Simulation summary

According to r²SCAN+D3(BJ)-ATM, an O_i⁰ center in TaRbSBr4 (space group No. 5) (28-atom cell, from the pure elements) (remark: doubtful: it includes the strain energy of another functional's geometry) has an E_form of -1.08 eV.

According to HSE03, Sn5InNi10 (space group No. 71) has a calculated energy gap of 0.00 eV.

At the PET-MAD-S 1.6 (machine-learned potential) level, SnIrBaGe(1 0 0) (space group No. 129) (8.4 Å film) shows a surface energy σ of 0.71 J m-2.

According to DFT (PBEsol), a Si_Al center (site 2 of 2) in Al3Pt12Nb (space group No. 123) (1 in 6) has a density of states within about 0.4 eV of the Fermi energy of 0.450 states/eV per atom.

According to PET-MAD-S 1.6 (machine-learned potential), GaInNb6 (space group No. 200) has a speed of sound (shear waves, polycrystal) of 2.470 km/s and a Debye temperature Θ_D from the average sound velocity of 314.9 K.

According to r2SCAN meta-GGA, Zn substituting for Au in Pd2NiAu (space group P4/mmm) (1 in 8) (remark: doubtful: the average over energy may be far from the value at the Fermi level itself, and can even change the other way) has a spin polarization near E_F of -60.32 %.

At the HSE06 hybrid DFT level, spinel Sn3N4 shows a calculated energy gap of 1.64 eV. When it is measured, the band gap is 1.6 eV (powder, soft X-ray absorption and emission spectroscopy).

At the r²SCAN+rVV10 level, MnPdCaGe2(1 0 0) (space group No. 119) (6.2 Å film) (remark: doubtful: it includes the strain energy of another functional's geometry) shows a surface energy σ of 1.42 J m-2.

At the MVS level, Mo4WSi3 (space group No. 140) shows a density of states within about 0.4 eV of the Fermi energy of 0.626 states/eV per atom.

According to DFT (PBEsol), a Ta_Zr center in AlZrSc (space group No. 107) (1 in 9) has a density of states within about 0.4 eV of the Fermi energy of 0.866 states/eV per atom.

According to MS1, Pt5V4Ti (space group No. 123) has a density of states within about 0.2 eV of the Fermi energy of 0.668 states/eV per atom.

According to r²SCAN+SOC, a neutral Zn vacancy (site 2 of 5) in La2Zn7Ga (space group P-4m2) (30-atom cell) has a density of states within about 0.4 eV of the Fermi energy of 0.551 states/eV per atom.

According to r2SCAN meta-GGA, ZrSnCl6 (space group No. 148) has a calculated widest band gap in the vicinity of the Fermi level of 2.432 eV and a calculated occupied-unoccupied gap of 2.432 eV.

According to DFT (PBEsol), Al4CuPt(0 0 1) (space group No. 12) (7.0 Å film) has a density of states within about 0.2 eV of the Fermi energy of 0.424 states/eV per atom.

According to GAM, Sn4Pd3Ag6Cu3 (space group No. 8) (remark: doubtful: it includes the strain energy of another functional's geometry) has a formation energy per atom of -0.17 eV per atom.

At the r2SCAN meta-GGA level, a V_Zn⁰ center in ZnIrLa (space group No. 62) (24-atom cell) shows a density of states within about 0.4 eV of the Fermi energy of 0.468 states/eV per atom.

According to r²SCAN+D3(BJ)-ATM, NbVC (space group C2/m) (remark: doubtful: it includes the strain energy of another functional's geometry) has a formation energy per atom of -0.51 eV per atom.

At the r2SCAN meta-GGA level, Zn3HgSe4 (space group No. 156) shows a volume per atom of 24.3 Å3/atom.

At the r2SCAN meta-GGA level, AgInSnTe4 (space group I-4) shows a lattice constant a of 6.316 Å and a unit cell dimension c of 12.36 Å.

At the r2SCAN meta-GGA level, GaPtZrLi(1 1 0) (space group No. 216) (6.7 Å film) shows a surface energy σ of 1.69 J m-2.

At the PET-MAD-S 1.6 (machine-learned potential) level, TaScN2(11-20) (space group No. 194) (6.1 Å film) shows a surface energy σ of 3.03 J m-2.

At the DFT (PBEsol) level, a Cd_Hf center in rocksalt HfN (space group No. 225) (3.7% Cd) shows a density of states within about 0.4 eV of the Fermi energy of 0.270 states/eV per atom.

At the BEEF-vdW level, Ga5ZnCu9Y3 (space group No. 12) (close pair) shows a density of states within about 0.4 eV of the Fermi energy of 0.498 states/eV per atom.

At the PBEsol+DMFT level, Fe2Cu2Ba3O5Se2 (space group No. 139) (remark: not the ground state) shows a maximum long-time d-shell magnetic moment in the paramagnetic phase of 4.645 Bohr magnetons and a largest unscreened (instantaneous) d-shell local moment of 4.679 Bohr magnetons.